DFT results

| Compound | Symmetry | System | measured | Method | Remark | Result |
|---|---|---|---|---|---|---|
| trigonal elemental selenium | P3₁21 | - | C33 74.1 GPa (hexagonal, single crystal, 300 K), C44 18.3 GPa (single crystal), Poisson's ratio 0.27 (trigonal, isotropic value calculated from elastic data), longitudinal speed of sound 3350 m/s (293 K), Debye temperature 150 K (hexagonal); Se (amorphous): transverse speed of sound 0.96 km/s (290 K) | r2SCAN | doubtful: it relaxed to a cell whose proportions differ from the given one's by over 8% | second-order elastic constant C33 80.99 GPa; second-order elastic constant C44 14.30 GPa; isotropic Poisson ratio (VRH) 0.270; speed of sound (longitudinal, polycrystalline) 2.337 km s⁻¹; transverse wave speed cT in a polycrystalline solid 1.312 km s⁻¹; elastic Debye temperature θD 141.5 K |
| HfSnS2Se2 | P3m1 | - | - | rVV10 | - | second-order elastic constant C33 37.98 GPa; second-order elastic constant C44 8.50 GPa; isotropic Poisson ratio (VRH) 0.260 |
| wurtzite CdS | P63mc | - | C33 93.8 GPa (hexagonal, single crystal, constant electric field), C44 15.04 GPa (wurtzite), Poisson's ratio 0.364 (isotropic average of measured elastic constants), longitudinal speed of sound 4.24 km/s (wurtzite), transverse speed of sound 1800 m/s (hexagonal, class 6mm, piezoelectrically stiffened shear mode v4D), Debye temperature 219 K (wurtzite, 0 K) | PBE | - | second-order elastic constant C33 87.44 GPa; second-order elastic constant C44 15.19 GPa; isotropic Poisson ratio (VRH) 0.355; speed of sound (longitudinal, polycrystalline) 4.089 km s⁻¹; transverse wave speed cT in a polycrystalline solid 1.941 km s⁻¹; elastic Debye temperature θD 219.8 K |
| tetragonal Ba₂ZrSnO₆ (barium zirconium tin oxide) | P4/mmm | - | - | PBEsol | - | second-order elastic constant C33 300.0 GPa; second-order elastic constant C44 89.05 GPa; isotropic Poisson ratio (VRH) 0.248; speed of sound (longitudinal, polycrystalline) 6.528 km s⁻¹; transverse wave speed cT in a polycrystalline solid 3.779 km s⁻¹; elastic Debye temperature θD 514.3 K |
| tetragonal Ti-Nb-Al compound TiNbAl₆ | P4/mmm | - | - | PBEsol | - | second-order elastic constant C33 256.7 GPa; second-order elastic constant C44 106.4 GPa; isotropic Poisson ratio (VRH) 0.172; speed of sound (longitudinal, polycrystalline) 8.029 km s⁻¹; transverse wave speed cT in a polycrystalline solid 5.056 km s⁻¹; elastic Debye temperature θD 662.8 K |
| tetragonal ordered YAl₂.₅In₀.₅ | I4/mmm | - | - | r2SCAN+SOC | - | second-order elastic constant C33 164.1 GPa; second-order elastic constant C44 63.39 GPa; isotropic Poisson ratio (VRH) 0.172; speed of sound (longitudinal, polycrystalline) 6.082 km s⁻¹; transverse wave speed cT in a polycrystalline solid 3.828 km s⁻¹; elastic Debye temperature θD 462.1 K |
| trigonal tellurium | P3₁21 | - | C33 72 GPa, C44 31.2 GPa (trigonal, single crystal), Poisson's ratio 0.33 (hexagonal), longitudinal speed of sound 2610 m/s, transverse speed of sound 1.41 km/s (polycrystal, 98% dense, ultrasonic pulse-echo), Debye temperature 152 K (compiled low-temperature limit) | PBE | - | second-order elastic constant C33 63.64 GPa; second-order elastic constant C44 29.23 GPa; isotropic Poisson ratio (VRH) 0.214; speed of sound (longitudinal, polycrystalline) 2.588 km s⁻¹; transverse wave speed cT in a polycrystalline solid 1.561 km s⁻¹; elastic Debye temperature θD 157.1 K |
| hexagonal LiZnC₁₂ (lithium zinc carbide) | P6/mmm | - | - | PBEsol | - | second-order elastic constant C33 13.69 GPa; second-order elastic constant C44 0.89 GPa; isotropic Poisson ratio (VRH) 0.202 |
| 1T-HfS2 | P-3m1 | - | - | PBE+D3(BJ) | - | second-order elastic constant C33 44.48 GPa; second-order elastic constant C44 12.54 GPa |
| wurtzite AlN | P63mc | - | C33 390 GPa (wurtzite, 300 K), C44 118 GPa | PBEsol | - | second-order elastic constant C33 355.6 GPa; second-order elastic constant C44 111.7 GPa |
| wurtzite indium monophosphide | P6₃mc | - | InP (F-43m): Poisson's ratio 0.36; InP (sphalerite, F-43m): Vickers hardness 435 kgf/mm² (square pyramid, H50 load); InP (zincblende, F-43m): longitudinal speed of sound 5.13 km/s (300 K), transverse speed of sound 3.1 km/s (300 K) | PBEsol | - | second-order elastic constant C33 130.1 GPa; second-order elastic constant C44 26.49 GPa; isotropic Poisson ratio (VRH) 0.293; hardness (Vickers, empirical estimate) 4.822 GPa; speed of sound (longitudinal, polycrystalline) 4.785 km s⁻¹; transverse wave speed cT in a polycrystalline solid 2.587 km s⁻¹ |
| rhombohedral indium(II) telluride | R3m | - | - | LDA | - | second-order elastic constant C33 44.49 GPa; second-order elastic constant C44 14.37 GPa |
| rhombohedral aluminium oxide | R3̄ | - | Al2O3 (R-3c): longitudinal speed of sound 10.8 km/s (ceramic, 298 K, density 3.90 g/cm3), transverse speed of sound 6.39 km/s (ceramic, 99.6% dense, ultrasonic interferometry); Al2O3 (phase not stated): Poisson's ratio 0.26 (293 K), Debye temperature 1045 K | r2SCAN+rVV10 | - | second-order elastic constant C33 371.7 GPa; second-order elastic constant C44 103.7 GPa; isotropic Poisson ratio (VRH) 0.227; speed of sound (longitudinal, polycrystalline) 10.29 km s⁻¹; transverse wave speed cT in a polycrystalline solid 6.116 km s⁻¹; elastic Debye temperature θD 974.0 K |
| tetragonal CsHgIBr₂ | P4/mmm | - | - | PBE | - | second-order elastic constant C33 37.69 GPa; second-order elastic constant C44 5.64 GPa; isotropic Poisson ratio (VRH) 0.336; speed of sound (longitudinal, polycrystalline) 2.448 km s⁻¹; transverse wave speed cT in a polycrystalline solid 1.217 km s⁻¹; elastic Debye temperature θD 119.4 K |
| hexagonal NaTlIn₂C₂ (sodium thallium indium carbide) | P6̄m2 | - | - | PBEsol | - | second-order elastic constant C33 56.63 GPa; second-order elastic constant C44 13.21 GPa |
| tetragonal ordered Ga₀.₅Al₀.₅Sb | P4̄m2 | - | - | PBE | - | second-order elastic constant C33 74.54 GPa; second-order elastic constant C44 36.85 GPa |
| hexagonal potassium iodide | P6₃/mmc | at a pressure of 1 GPa | - | PBE | - | second-order elastic constant C33 26.58 GPa; second-order elastic constant C44 10.32 GPa |
| wurtzite GaP | P63mc | - | - | LDA | - | second-order elastic constant C33 199.2 GPa; second-order elastic constant C44 44.67 GPa |
| rhombohedral aluminium sulphide | R3̄c | - | - | PBE | - | second-order elastic constant C33 178.4 GPa; second-order elastic constant C44 48.09 GPa |
| trigonal Cu₂InGaO₄ (copper indium gallium oxide) | P3̄m1 | - | - | LDA | - | second-order elastic constant C33 437.5 GPa; second-order elastic constant C44 22.99 GPa; isotropic Poisson ratio (VRH) 0.368; speed of sound (longitudinal, polycrystalline) 5.786 km s⁻¹; transverse wave speed cT in a polycrystalline solid 2.641 km s⁻¹; elastic Debye temperature θD 386.4 K |
| rhombohedral germanium(II) telluride | - | - | Poisson's ratio 0.27 (resonant ultrasound spectroscopy at room temperature), longitudinal speed of sound 3.3 km/s (polycrystal, resonant ultrasound spectroscopy), transverse speed of sound 1.8 km/s (polycrystal, resonant ultrasound spectroscopy), Debye temperature 166 K (calorimetric, low-temperature limit) | PBEsol | - | second-order elastic constant C33 57.67 GPa; second-order elastic constant C44 42.33 GPa; isotropic Poisson ratio (VRH) 0.196; speed of sound (longitudinal, polycrystalline) 3.753 km s⁻¹; transverse wave speed cT in a polycrystalline solid 2.308 km s⁻¹; elastic Debye temperature θD 255.7 K |
| tetragonal thorium oxide selenide | P4/nmm | - | Debye temperature 368 K (PbFCl type, calorimetric, extrapolated to 0 K) | PBEsol | - | second-order elastic constant C33 167.2 GPa; second-order elastic constant C44 70.62 GPa; isotropic Poisson ratio (VRH) 0.282; speed of sound (longitudinal, polycrystalline) 4.756 km s⁻¹; transverse wave speed cT in a polycrystalline solid 2.621 km s⁻¹; elastic Debye temperature θD 328.2 K |
| tetragonal ordered Si₀.₇₅Ge₀.₂₅ | P4̄m2 | - | - | PBE | - | second-order elastic constant C33 141.3 GPa; second-order elastic constant C44 71.13 GPa; isotropic Poisson ratio (VRH) 0.207; hardness (Vickers, empirical estimate) 8.994 GPa; speed of sound (longitudinal, polycrystalline) 7.233 km s⁻¹; transverse wave speed cT in a polycrystalline solid 4.398 km s⁻¹ |
| rhombohedral B₂NP | R3m | - | - | PBE | - | second-order elastic constant C33 596.1 GPa; second-order elastic constant C44 176.2 GPa |
| tetragonal Li₅TiNAs₂ | P4/mmm | - | - | r2SCAN | - | second-order elastic constant C33 224.8 GPa; second-order elastic constant C44 53.67 GPa; isotropic Poisson ratio (VRH) 0.184; speed of sound (longitudinal, polycrystalline) 6.407 km s⁻¹; transverse wave speed cT in a polycrystalline solid 3.988 km s⁻¹; elastic Debye temperature θD 546.9 K |
| trigonal Ca₂BiCl (calcium bismuth chloride) | P3m1 | - | - | PBEsol | - | second-order elastic constant C33 46.02 GPa; second-order elastic constant C44 5.63 GPa; isotropic Poisson ratio (VRH) 0.359; speed of sound (longitudinal, polycrystalline) 3.153 km s⁻¹; transverse wave speed cT in a polycrystalline solid 1.480 km s⁻¹; elastic Debye temperature θD 152.8 K |
| MoSTe | P63mc | - | - | PBE+D3(BJ) | - | second-order elastic constant C33 80.16 GPa; second-order elastic constant C44 27.55 GPa |
| 2H-WTe2 | P63/mmc | - | - | LDA | - | second-order elastic constant C33 66.63 GPa; second-order elastic constant C44 29.85 GPa; isotropic Poisson ratio (VRH) 0.181 |
| tetragonal NbSiBi | P4/nmm | - | - | PBEsol | - | second-order elastic constant C33 194.1 GPa; second-order elastic constant C44 102.4 GPa; isotropic Poisson ratio (VRH) 0.216; speed of sound (longitudinal, polycrystalline) 5.056 km s⁻¹; transverse wave speed cT in a polycrystalline solid 3.043 km s⁻¹; elastic Debye temperature θD 374.8 K |
| trigonal ordered In₀.₅Sc₀.₅N | P3m1 | - | - | PBEsol | - | second-order elastic constant C33 158.4 GPa; second-order elastic constant C44 48.50 GPa |
| wurtzite GaN | P63mc | - | C33 390 GPa (wurtzite, 298 K), C44 105 GPa (wurtzite, single crystal, bulk), Poisson's ratio 0.18 (single crystal, 298 K), Vickers hardness 12 GPa (295 K), longitudinal speed of sound 8 km/s (wurtzite), transverse speed of sound 4.44 km/s (from the single-crystal elastic constants) | LDA | - | second-order elastic constant C33 402.5 GPa; second-order elastic constant C44 94.63 GPa; isotropic Poisson ratio (VRH) 0.264; hardness (Vickers, empirical estimate) 16.82 GPa; speed of sound (longitudinal, polycrystalline) 7.488 km s⁻¹; transverse wave speed cT in a polycrystalline solid 4.241 km s⁻¹ |
| Y2InN3 | P-3m1 | - | - | LDA | - | second-order elastic constant C33 328.8 GPa; second-order elastic constant C44 87.31 GPa; isotropic Poisson ratio (VRH) 0.267; speed of sound (longitudinal, polycrystalline) 6.786 km s⁻¹; transverse wave speed cT in a polycrystalline solid 3.824 km s⁻¹; elastic Debye temperature θD 534.9 K |